First-principles data

With PBE, we obtain for FeMnSr2O6 (P4/mmm) (+1.5% (001) biaxial strain) a largest spin moment on one atom of 3.453 μB.
With PBE+U, we obtain for NiBi2VO6 (R3) a largest spin moment on one atom of 1.780 μB.
Calculations on Mn4IrSi7 (I-4m2) with PBE yield a largest spin moment on one atom of 1.610 μB.
Calculations on NiMnF4 (Cmmm) (+2.25% (100) biaxial strain) with PBEsol yield a largest spin moment on one atom of 4.427 μB, an energy relative to the unstrained cell of 8.186 meV/atom and a mean in-plane stress, positive in tension of 5.313 GPa.
With PBE+U, we obtain for CoRb3O3 (P21/c) a largest spin moment on one atom of 2.920 μB.
With PBEsol, we obtain for CuVCl2F (P2/m) a largest spin moment on one atom of 1.918 μB.
Calculations on double perovskite WNiBa2O6 with r2SCAN yield a largest spin moment on one atom of 1.701 μB. Experimentally, it has an ordered moment of 2.3 μB (perovskite, for Ni, neutron diffraction).
With PBE, we obtain for Pt3Ni4 (Cm) (spins alternating (010) planes) a largest spin moment on one atom of 0.282 μB and an energy relative to the ferromagnetic start of 44.23 meV per Ni atom.
Calculations on Y4Ni16B3C (P-6m2) with PBE yield a largest spin moment on one atom of 0.000 μB.
With HSE03, we obtain for VAsF (Cmmm) a largest spin moment on one atom of 1.982 μB.
With PBEsol, we obtain for FeNa4O3 (Cc) a largest spin moment on one atom of 3.018 μB.
With PBE+U, we obtain for MnSr2F6 (Cmce) a largest spin moment on one atom of 4.650 μB.
With PBE, we obtain for CoHfP (Pnma) a largest spin moment on one atom of 0.000 μB.
With PBE, we obtain for V2Li3SbO6 (C2/m) a largest spin moment on one atom of 1.599 μB.
Calculations on GdHgTl (P63/mmc) with PBE yield a largest spin moment on one atom of 6.867 μB.
Calculations on CoY6Br10 (P-1) with PBE yield a largest spin moment on one atom of 0.151 μB.
Calculations on tetragonal WNiSr2O6 with LDA yield a largest spin moment on one atom of 1.523 μB. Experiment gives WNiSr2O6 (I4/m) an ordered moment of 1.9 μB (for Ni, give or take 0.2, at 1.5 K, by neutron diffraction, on a powder).
With r2SCAN, we obtain for CaMnO3 (Pnma) (spins alternating (001) planes) a largest spin moment on one atom of 2.714 μB and an energy relative to the ferromagnetic start of -30.95 meV per Mn atom. Experimentally, CaMnO3 (perovskite, Pnma) has an ordered moment of 2.7 μB (for Mn, 97% of Mn as Mn4+).
With PBE, we obtain for CoFeSi (P-3m1) a largest spin moment on one atom of 2.695 μB.
With PBEsol, we obtain for SnCoCuAg (F-43m) (at 5 gigapascals) (remark: doubtful) a largest spin moment on one atom of 0.002 μB.
Calculations on FeCu2Cs3F9 (P4/mmm) with PBE+U yield a largest spin moment on one atom of 4.350 μB.
With PBE+U, we obtain for Ga2Co15Gd2 (R-3m) a largest spin moment on one atom of 7.030 μB.
With PBE+U, we obtain for MnNaO2 (P-1) (-1.2% (001) biaxial strain) a largest spin moment on one atom of 3.769 μB. As measured, unstrained MnNaO2 (P-1) has an ordered moment of 2.92 μB (for Mn, neutron powder diffraction).
Calculations on NiY3Ge2 (Pnma) with PBE yield a largest spin moment on one atom of 0.060 μB.
With PBEsol, we obtain for CuVI2F (C2/m) (at 6 gigapascals) (remark: doubtful: differences from other cells or methods may come from unequal k-meshes, smearings or other settings) a largest spin moment on one atom of 1.760 μB.
Calculations on rhombohedral BiFeO3 (R3c) with AM05 yield a largest spin moment on one atom of 3.490 μB. In the lab, it shows an ordered moment of 4.11 μB (rhombohedrally distorted perovskite, single crystal, for Fe).
With PBE, we obtain for CoSO4 (Cmcm) (-2.4% biaxial strain in the (100) plane) a largest spin moment on one atom of 2.498 μB, an energy relative to the unstrained cell of 4.789 meV/atom and a mean in-plane stress, positive in tension of -2.704 GPa. Experimentally, unstrained CoSO4 (CrVO4 type, Cmcm) has an ordered moment of 3.3 μB (for Co).
With PBEsol, we obtain for Ag2NiPd (Pmmm) (ferromagnetic) a largest spin moment on one atom of 0.422 μB.
Calculations on NiCrAs8 (P-31c) with PBE yield a largest spin moment on one atom of 2.050 μB.
With r2SCAN, we obtain for Mn2BaAs2O8 (R-3) a largest spin moment on one atom of 4.510 μB.
With r2SCAN, we obtain for thortveitite-type V2Mn2O7 (+3% (100) biaxial strain) a largest spin moment on one atom of 4.387 μB, an energy relative to the unstrained cell of 11.12 meV/atom and a mean in-plane stress, positive in tension of 4.877 GPa. In the lab, unstrained V2Mn2O7 (alpha, triclinic, P-1) shows an ordered moment of 5.19 μB (single crystal, for Mn, 4 K, single-crystal neutron diffraction refinement).
With LDA+U, we obtain for CoO (I-4m2) (shear strain of +1.2% between the [110] and [001] directions) a largest spin moment on one atom of 2.562 μB. Measurements on unstrained CoO (rock salt, Fm-3m) find an ordered moment of 3.8 μB (for Co).